Computed values

PBE0 run on B2 NiGa [No. 221] finished: enthalpy of formation = -0.45 eV per atom [measured: formation enthalpy = -0.465 eV per atom (give or take 0.02, by high-temperature direct synthesis calorimetry)]
r2SCAN+U run on PbFe12O19 (lead hexaferrite) [No. 194] finished: enthalpy of formation = -1.66 eV per atom
DFT-PBE run on chalcopyrite lithium gallium telluride [No. 122] finished: enthalpy of formation = -0.63 eV per atom
HSEsol run on Cu6Sn5 [No. 15] finished: enthalpy of formation = -0.05 eV per atom [measured: formation enthalpy = -77.4 kJ/mol, or -0.07293 eV/atom (η', 298 K)]
vdW-DF3-opt2 run on NiSO4·H2O [No. 15] finished: enthalpy of formation = -1.21 eV per atom
r2SCAN+D3 run on LiBa4Ga5Se12 [No. 114] finished: enthalpy of formation = -1.45 eV per atom
rVV10 run on BaLa2In2S7 [No. 55] finished: enthalpy of formation = -1.64 eV per atom
DFT (r2SCAN) run on Sm2Mn3Sb4S12 [No. 12] finished: enthalpy of formation = -1.03 eV per atom
optB88-vdW run on monazite-type europium phosphate finished: enthalpy of formation = -2.92 eV per atom [measured: formation enthalpy = -3.231 eV/atom (powder, 298 K, oxide melt solution calorimetry)]
MS2 run on NiTa2O6 [P42/mnm] finished: enthalpy of formation = -2.50 eV per atom
SCAN run on omeiite (OsAs2) finished: enthalpy of formation = -0.28 eV per atom
MACE-MPA-0 (a learned potential that was trained on PBE), at its own relaxed structure and not DFT's run on Pd3Si [No. 62] finished: enthalpy of formation = -0.61 eV per atom [measured: formation enthalpy = -252.3 kJ/mol]
DFT-PBE run on Cs2Hg3I8 [No. 8] (remark: it relaxed far from the starting structure) finished: enthalpy of formation = -0.73 eV per atom
r2SCANh run on Na2Zn3(SeO3)4 [No. 15] finished: enthalpy of formation = -1.31 eV per atom
BLYP run on antifluorite sodium sulfide [No. 225] finished: enthalpy of formation = -1.23 eV per atom [measured: formation enthalpy = -89.8 kcal/mol (291 K)]
MS2 run on CaSnO3 (calcium stannate) [No. 62] finished: enthalpy of formation = -2.33 eV per atom